First-principles data

monoclinic Sr3Ca3GeO8 [No. 12]; HSE06; calculated E_gap 3.55 eV
tetragonal Y2RuZn2 [No. 139], on the lattice of Sc2RuZn2; AM05; average DOS within approximately ±0.2 eV of the Fermi level 0.411 states/eV per atom
ScTaN2 [R3m]; PBEsol; formation energy -1.74 eV atom⁻¹
L12 NiAu3 [Pm-3m]; HSE06; calculated E_gap 0.00 eV
orthorhombic Ta2NbMn3Co3Ga3 [No. 44]; MACE-MPA-0 (machine-learned potential); shear modulus (VRH average) 86.20 GPa; Hill-averaged Young's modulus 225.3 GPa; frequency of the highest optical mode at Γ in the computed cell 275.6 cm⁻¹; ΔE_mix vs. F-43m TaMnCoGa and F-43m NbMnCoGa -0.479 meV/atom; νH 0.307; polycrystalline longitudinal elastic wave velocity vl 5.454 km/s
monoclinic AgInGa4Te2S2Se4 [No. 3]; r2SCAN; V/N 26.5 A^3/atom
cubic ScNiSn [No. 216]; PBEsol (remark: without LO-TO splitting); highest optical phonon frequency at Γ 228 cm⁻¹
Na2Zn2GeSn [P-6m2]; PBEsol (remark: without LO-TO splitting); highest optical phonon frequency at Γ 200 cm⁻¹
FeSn2 [P4/mmm]; PET-OMat-S (machine-learned potential); V/N 20.4 A^3/atom; vs observed: FeSn2 (I4/mcm): volume 18.97 Å³/atom (diffraction)
orthorhombic In4AlSb3As2 [No. 44], on the lattice of Ga4AlSb3As2; SevenNet-0 (machine-learned potential); lowest ω_opt(Γ) (< 0 if imaginary) 26.53 cm⁻¹
orthorhombic Sc2TiCu3 [No. 65], on the lattice of Sc2TiPd3; PBEsol; magnetic moment per atom 0.12 μB per atom
Be2AgGaSe4 [I-42m]; revTPSS; V/N 20.8 A^3/atom
Au3Zn [Pm-3m]; MACE-MPA-0 (machine-learned potential); lowest ω_opt(Γ) (< 0 if imaginary) 58.12 cm⁻¹
Al3NAs2 [I-4m2], +3% biaxial strain in the (001) plane; LDA; strain energy 13.47 meV/atom; mean in-plane stress σ∥ (positive = tensile) 4.167 GPa
tetragonal CdAl2SiN4 [No. 121], at 10 GPa; LDA; calculated minimum direct band gap 3.436 eV
tetragonal BeCdSn2As4 [No. 121]; PBEsol; shear modulus (VRH average) 32.02 GPa; Hill-averaged Young's modulus 81.79 GPa; elastic stiffness coefficient c11 93.18 GPa; elastic stiffness coefficient c12 46.15 GPa; elastic stiffness coefficient c13 47.03 GPa; elastic stiffness coefficient c33 84.56 GPa
BeHg4Se5 [I-4], +2% biaxial strain in the (001) plane, other dimensions held; PBEsol (remark: without LO-TO splitting); highest optical phonon frequency at Γ 415 cm⁻¹
VReS3Se [P3m1], on the lattice of WReS3Se; r2SCAN+D3(BJ) (remark: doubtful: the cells may be in different spin or electronic states, so their differences needn't come from the stated change; without LO-TO splitting); highest optical phonon frequency at Γ 456 cm⁻¹
orthorhombic LuAuOSe [No. 67]; MACE-MPA-0 (machine-learned potential); shear modulus (VRH average) 26.44 GPa; Hill-averaged Young's modulus 68.52 GPa; νH 0.296; polycrystalline longitudinal elastic wave velocity vl 2.943 km/s; polycrystalline transverse sound velocity 1.585 km/s; Debye temperature (elastic) 199.5 K
Cd2Ga2S5 [P-3m1], on the lattice of Mg2Ga2S5; r2SCAN+D3(BJ); calculated E_gap 1.20 eV
PtAlGe [F-43m]; PET-OMAD-S (machine-learned potential); shear modulus (VRH average) 22.94 GPa; Hill-averaged Young's modulus 64.83 GPa; elastic stiffness coefficient c11 143.5 GPa; elastic stiffness coefficient c12 113.9 GPa; elastic stiffness coefficient c44 30.75 GPa; νH 0.413
rhombohedral Cd2Hg5Te7 [No. 160]; vdW-DF; calculated E_gap 0.00 eV
tetragonal Ca3MgRh4N4 [No. 139]; HSE06; calculated E_gap 0.00 eV
tetragonal YHfGa6 [No. 123]; r2SCAN; ρab (phonon-limited, 300 K) 16.15 μΩ cm; phonon-limited electrical resistivity ρc at 300 K 15.19 μΩ cm; total EPC strength λ 0.445; conduction-electron mean free path at 300 K 9.631 nm
cubic NaRa2O6Br [No. 225]; LAK; calculated minimum direct band gap 1.337 eV
tetragonal Hf2SiGeO8 [No. 119]; PBEsol; calculated E_gap 4.80 eV
Pd2Si [P-62m]; PET-OMat-S (machine-learned potential); formation energy -0.69 eV atom⁻¹; vs observed: formation enthalpy -240.2 kJ/mol
B2 nickel monoaluminide; PBEsol; incompressibility 174 GPa; vs observed: bulk modulus 158 GPa
orthorhombic Ta4WMoAg2 [No. 38]; r2SCAN; total EPC strength λ 0.566; conduction-electron mean free path at 300 K 3.153 nm
ε-indium monoselenide, +0.5% uniaxial strain along [11-20]; rVV10; V/N 30.7 A^3/atom
rhombohedral In2Ga3As2Sb3 [No. 160], -0.5% biaxial strain in the (10-10) plane; PET-OMAD-S (machine-learned potential); lowest ω_opt(Γ) (< 0 if imaginary) 27.33 cm⁻¹
tetragonal Cs2PbH4 [No. 139]; r2SCAN; lowest ω_opt(Γ) (< 0 if imaginary) -1139 cm⁻¹